First-principles data

SrNdGaO4 [No. 33], against: CdTe; G0W0@r2SCAN (remark: 4f levels left out); calculated Eg^QP (G₀W₀): 6.11 eV
Ni2Cu2Zn3Sn(01-18) surface [No. 166]; DFT (r2SCAN) (remark: on (01−18), next to Ni and Zn); r2SCAN final-state (FS) energy of H2 split into neighbouring adsorbates: -0.21 eV
AlAs [P42/mnm]; hybrid DFT (HSE06); calculated bandgap: 2.06 eV [expt.: AlAs (F-43m): band gap = 2.16 eV]
copper(I) arsenide [No. 194]; r2SCAN+rVV10; ΔEf: 0.04 eV atom⁻¹ [expt.: Cu3As (phase not stated): formation enthalpy = -2.8 kcal/mol (298 K)]
CsScTe2 [No. 194]; hybrid DFT (HSE06); calculated Eg (direct): 2.19 eV; calculated fundamental gap including spin–orbit effects: 1.27 eV
Sr2CdIrO6 [No. 14]; DFT (r2SCAN); ΔEf: -1.94 eV atom⁻¹
Y2MgB4O10 [No. 14]; DFT (r2SCAN); bulk modulus B: 202 GPa
La2C3 [I-43d], (310) surface; DFT (r2SCAN); surface energy per unit area: 0.86 J/m2